NH₄LiBeF₄ (Pna2₁) by r2SCAN → elastic modulus c44 14.8 GPa, elastic modulus c55 14.7 GPa, elastic modulus c66 20.6 GPa
Ti2TaO6 (C2/m) by r²SCAN+U → B/G 1.80, longitudinal acoustic velocity 8.18 km s⁻¹, transverse acoustic velocity 4.62 km s⁻¹, Debye sound velocity vD 5.14 km s⁻¹, Debye temperature (ΘD) 695 K, minimal lattice thermal conductivity (k_min) 2.0 W m-1 K-1
YPt₂Sn (P2₁/m), Sn-119 Mossbauer data by r2SCAN → Sn isomer shift relative to CaSnO₃ or SnO₂ 1.71 mm/s, ΔEQ(Sn) 0.48 mm/s, EFG tensor eigenvalue Vzz for Sn -5.26 ×10²¹ V/m², electric field gradient asymmetry η at the tin nucleus 0.76
La₅Mg₄Zn₄ (I4/m) by r2SCAN → ρ × λ (worst axis) 30.0 ×10⁻¹⁶ Ω m²
C₄H₁₄F₆N₈S₂Si (P1̄) by r²SCAN+rVV10 → computed bandgap 3.5 eV
La₃AuSiS₇ (P6₃) by r2SCAN → mean La Bader volume 20.9 Å3, mean Au Bader volume 19.9 Å3, mean Si Bader volume 5.5 Å3, mean S Bader volume 27.1 Å3
Ti₅MnCo₄ (P4/mmm) by r2SCAN → spontaneous magnetization 0.25 T, degree of spin polarisation at the Fermi energy 56 %
Ba₄MgRe₂O₁₂ (R3m) by r2SCAN → mean Ba Bader volume 22.2 Å3, mean Mg Bader volume 4.5 Å3, mean Re Bader volume 8.5 Å3, mean O Bader volume 13.5 Å3
YRh₆As₄ (P6̄m2) by r2SCAN → Im ε_inter at ħω = 0.5 eV 45, Im ε_inter at ħω = 0.75 eV 27, Im ε_inter at ħω = 1 eV 19, Im ε_inter at ħω = 1.25 eV 21, Im ε_inter at ħω = 1.5 eV 21, Im ε_inter at ħω = 2 eV 22
Cs₂Bi₂ZnS₅ (Pnma) by r²SCAN+rVV10 → electron occupation of the 5p subshell per cesium atom 6.0, DOS-weighted average of E − E_VBM over occupied Cs 5p states -7.95 eV, electron occupation of the 6s subshell per bismuth atom 2.0, DOS-weighted average of E − E_VBM over occupied Bi 6s states -9.64 eV, electron occupation of the 6p subshell per bismuth atom 2.2, electron occupation of the 3d subshell per zinc atom 10
RbICl₄ (I4/mcm) by r²SCAN+rVV10 → energy above hull (E_hull) 12 meV atom⁻¹, energy of cohesion 2.31 eV/atom, mass density 2.95 g/cm3, SOC-corrected formation energy -1.059 eV/atom
RbNa₂Si₁₇ (Fd3̄m) by r2SCAN → average volume per atom 20 Å³/atom; vs lab value: volume = 20.02 Å³/atom (diffraction)
CaMgSi₂ (Pnma) by r2SCAN → bulk modulus 58 GPa
Ca₃Pt₃Al₈ (C2/m) by r2SCAN (remark: metallic, and in good metals electrons carry most of the heat) → B/G 2.04, longitudinal acoustic velocity 5.14 km s⁻¹, transverse acoustic velocity 2.80 km s⁻¹, Debye sound velocity vD 3.12 km s⁻¹, Debye temperature (ΘD) 351 K, minimal lattice thermal conductivity (k_min) 0.85 W m-1 K-1
SnSe (R3m) by HSE06 → computed minimum direct band gap 0.19 eV, computed E_gap with SO coupling 0.00 eV; vs lab value: SnSe (Pnma): band gap = 0.9 eV (approximate); SnSe (orthorhombic, Pnma): smallest direct gap = 1.2 eV (300 K)
Ba₂Au₂In (P4/mbm) by r2SCAN → mean Ba Bader volume 27.4 Å3, mean Au Bader volume 32.7 Å3, mean In Bader volume 37.4 Å3
Ti₂SnO₆ (P3̄1m) by r2SCAN → electron occupation of the 2p subshell per oxygen atom 4.9, DOS-weighted average of E − E_VBM over occupied O 2p states -2.43 eV
Sr₂PtIn (Amm2) by r2SCAN → mean Sr Bader volume 22.5 Å3, mean Pt Bader volume 41.6 Å3, mean In Bader volume 38.6 Å3
Hf4GeC2 (Cmcm) by r2SCAN → average volume per atom 16 Å³/atom
CrVO₂Br₂ (Pmm2) by r²SCAN+U+rVV10 → CB effective mass mn* within the layers 3.1 m₀, electron DOS mass mde 4.0 m₀, 300 K effective density of conduction-band states NC 2e+20 per cm³, energy separation to the next conduction band of the same spin 0.87 eV, E_CBM(opposite spin) − E_CBM 1.30 eV, hole effective mass 3.1 m₀
C₃₄H₃₂CoN₆O₆ (P1̄) by r²SCAN+rVV10 → minimum cobalt–oxygen bond distance d_min 2.06 Å
BaCaRh₂N₂ (P4̄m2) by r2SCAN → minimum rhodium–nitrogen bond distance d_min 1.88 Å, minimum calcium–nitrogen bond distance d_min 2.53 Å, minimum barium–nitrogen bond distance d_min 2.89 Å
Sr₂CaInN (P4/mmm) by r²SCAN+rVV10 → EFG tensor eigenvalue Vzz for N -0.66 ×10²¹ V/m², electric field gradient asymmetry η at the nitrogen nucleus 0.00, modulus of the nitrogen nuclear quadrupole coupling e²Qq/h 0.328 MHz, frequency of the uppermost N NQR line 0.246 MHz
CaPd₂F₁₁ (I4/mcm) by r2SCAN → EFG tensor eigenvalue Vzz for Ca 1.20 ×10²¹ V/m², electric field gradient asymmetry η at the calcium nucleus 0.00, modulus of the calcium nuclear quadrupole coupling e²Qq/h 1.19 MHz, frequency of the uppermost Ca NQR line 0.255 MHz
CaMg₁₄Si (Amm2) by r2SCAN → average volume per atom 23 Å³/atom
ZrPtZn (P-62m) by r2SCAN → elastic modulus c11 234 GPa, elastic modulus c12 127 GPa, elastic modulus c13 141 GPa, elastic modulus c33 170 GPa, elastic modulus c44 67.5 GPa
Ta₃TeI₄Cl₃ (P3m1) by r²SCAN+rVV10 → mean Ta Bader volume 14.9 Å3, mean Te Bader volume 34.7 Å3, mean I Bader volume 39.1 Å3, mean Cl Bader volume 28.2 Å3
Ni3RhPt2 (P4/mmm) by r2SCAN → volume dependence of the magnetic moment, ∂ln m/∂ln V 0.76, K 234 GPa
Yb₂SI₂ (R3̄m) by r2SCAN → r²SCAN energy gap without spin-orbit interaction 0.14 eV
C10H10FN2O2V (C2/c) by r²SCAN+rVV10 → electron DOS mass mde 16 m₀, 300 K effective density of conduction-band states NC 1.7e+21 per cm³, energy offset of the second conduction band from the first 0.00 eV, hole effective mass 33 m₀, effective hole mass for density of states calculations 17 m₀, NV (300 K) 1.8e+21 per cm³
Rb2KGaCl6 (P-3m1) by r²SCAN with spin–orbit coupling → valence-band spin splitting 0.00 meV, valence-band spin-splitting constant 0.00 eV Å, spin splitting ΔCB 0.00 meV, SOC-induced spin-splitting parameter α (conduction band) 0.00 eV Å
LaCrB4 (Pbam) by r2SCAN → ρ × λ (worst axis) 269 ×10⁻¹⁶ Ω m²